{"formula": "Sn2Zr2CGe3", "sg": "R3m", "xc": "DFT-LDA", "density of states within about 0.2 eV of the Fermi level [states/eV per atom]": 0.387}
{"formula": "intermetallic Cd2Pb", "sg": "P63/mmc", "case": "at 6 GPa", "xc": "GGA-PBE", "density of states within about 0.2 eV of the Fermi level [states/eV per atom]": 0.414}
{"formula": "lanthanum ferrite", "sg": "Pm-3m", "xc": "optB86b-vdW", "net moment [μB per atom]": 0.51, "experiment": "LaFeO3 (orthorhombic perovskite, Pnma): saturation moment per atom = 0.0088 μB (single crystal, in a saturating field, weak ferromagnetic moment of canted antiferromagnet, bulk)"}
{"formula": "PtPd2Ni", "sg": "Pmm2", "xc": "EAM (force field)", "remark": "without LO-TO splitting", "top optical phonon [cm⁻¹]": 230}
{"formula": "Zn4S3Te", "sg": "P3m1", "xc": "GGA-PBEsol", "bulk modulus [GPa]": 68}
{"formula": "calcium titanium niobium oxide (Ca2TiNbO6)", "sg": "P4/mmm", "xc": "SevenNet-0 (machine-learned potential)", "volume [Å³ per atom]": 12.6}
{"formula": "lithium aluminate", "sg": "P63/mmc", "xc": "r²SCAN", "volume [Å³ per atom]": 9.7, "experiment": "LiAlO2 (P41212): volume = 10.43 Å³/atom (345 K, diffraction)"}
{"formula": "B3N2P", "sg": "Imm2", "case": "-1.6% uniaxial strain along [100]", "xc": "GGA-PBE", "calculated band gap [eV]": 0.55}
{"formula": "HfO2", "sg": "Pca21", "case": "+0.5% uniaxial strain along [100]", "xc": "MACE-MPA-0 (machine-learned potential)", "volume [Å³ per atom]": 11.3, "experiment": "unstrained HfO2 (P21/c): volume = 11.53 Å³/atom (diffraction)"}
{"formula": "Ga4Te2SeS", "sg": "Pm", "xc": "MACE-MPA-0 (machine-learned potential)", "energy of formation [eV per atom]": -0.41}
{"formula": "strontium lead zirconium oxide (SrPbZr2O6)", "sg": "Pmm2", "xc": "GGA-PBE", "longest distance from Sr to its first shell of neighbours [Å]": 2.850}
{"formula": "Ge5SiN8", "sg": "R-3m", "case": "-3.6% uniaxial strain along [1-100], other dimensions held", "xc": "r²SCAN", "mean electron mass [electron masses]": 0.35}
{"formula": "WC2SiO8", "sg": "Pm", "xc": "r²SCAN", "volume [Å³ per atom]": 10.6}
{"formula": "rock-salt indium nitride", "xc": "r²SCAN+SOC", "calculated band gap [eV]": 0.42, "experiment": "InN (phase not stated): band gap = 0.7 eV (typical value)"}
{"formula": "intermetallic Pd7Ni6Hg6Al7", "sg": "R-3", "xc": "GGA-PBE", "lattice constant a [Å]": 16.10, "lattice constant c [Å]": 5.352}
{"formula": "In2PCl", "sg": "R-3m", "xc": "PET-OMAD-S (machine-learned potential)", "elastic constant C44 [GPa]": 4.62}
{"formula": "akimotoite (magnesium metasilicate)", "xc": "BLYP", "remark": "without LO-TO splitting", "top optical phonon [cm⁻¹]": 747, "experiment": "highest zone-centre phonon = 802 cm⁻¹ (powder, 293 K, Raman spectroscopy)"}
{"formula": "Ca6P3Br2Cl", "sg": "P31m", "xc": "LAK", "mean electron mass [electron masses]": 0.82}
{"formula": "Ti2Pb3C3Sn2", "sg": "P3m1", "xc": "PET-OMat-S (machine-learned potential)", "remark": "without LO-TO splitting", "top optical phonon [cm⁻¹]": 602}
{"formula": "intermetallic CoPtCu", "sg": "P3m1", "case": "on the lattice of CoNiCu", "xc": "GGA-PBEsol", "net moment [μB per atom]": 0.55}
{"formula": "LaScB2O6", "sg": "R-3", "case": "+0.75% uniaxial strain along [11-20]", "xc": "r²SCAN", "lattice constant a [Å]": 4.983, "lattice constant c [Å]": 16.46, "density [g/cm³]": 4.221, "mean distance to the nearest neighbour [Å]": 1.561, "shortest distance from Sc to its first shell of neighbours [Å]": 2.109, "longest distance from Sc to its first shell of neighbours [Å]": 2.119}
{"formula": "YGe2TaO6", "sg": "Fm-3m", "xc": "GGA-PBE", "calculated band gap [eV]": 1.27}
{"formula": "sodium antimonite", "sg": "P4mm", "case": "+2% biaxial strain in the (110) plane, other dimensions held", "xc": "AM05", "calculated band gap [eV]": 1.13}
{"formula": "intermetallic LiMg2", "sg": "P-3m1", "case": "+1.5% uniaxial strain along [11-20]", "xc": "GGA-PBEsol", "lattice constant a [Å]": 3.139, "lattice constant c [Å]": 15.11, "density [g/cm³]": 1.414, "mean distance to the nearest neighbour [Å]": 3.069, "shortest distance from Li to its first shell of neighbours [Å]": 3.025, "longest distance from Li to its first shell of neighbours [Å]": 3.195}
{"formula": "tantalum niobium phosphide (TaNbP2)", "sg": "Imm2", "case": "Imm2 order with 50% unlike pairs", "xc": "PET-OMat-S+D3(BJ) (machine-learned potential)", "volume [Å³ per atom]": 15.5}
{"formula": "CsCoV2O7", "sg": "P2/c", "xc": "PBE+U", "energy of formation [eV per atom]": -2.11}
{"formula": "intermetallic WMoCuAl5", "sg": "P4/mmm", "case": "+1.6% biaxial strain in the (001) plane, other dimensions held", "xc": "DFT-LDA", "energy relative to the unstrained cell [meV/atom]": 9.408, "mean in-plane stress, positive in tension [GPa]": 6.339}
{"formula": "LiSr3TaO6", "sg": "R-3c", "xc": "PBE0@PBE", "calculated smallest direct gap [eV]": 6.328}
{"formula": "lanthanum lutetium oxide", "sg": "P3m1", "case": "+3% biaxial strain in the (0001) plane, other dimensions held", "xc": "GGA-PBEsol", "energy relative to the unstrained cell [meV/atom]": 26.93, "mean in-plane stress, positive in tension [GPa]": 9.700}
{"formula": "Sc2Ge2Te5", "sg": "P-3m1", "case": "-0.8% biaxial strain in the (10-10) plane", "xc": "rev-vdW-DF2", "volume [Å³ per atom]": 28.2}
{"formula": "cadmium lead oxide (CdPb3O4)", "case": "freestanding sheet", "xc": "HSE06@PBE", "calculated band gap [eV]": 2.70}
{"formula": "PbHg3Se2Te2", "sg": "R3m", "xc": "PET-OMat-S (machine-learned potential)", "volume [Å³ per atom]": 28.2}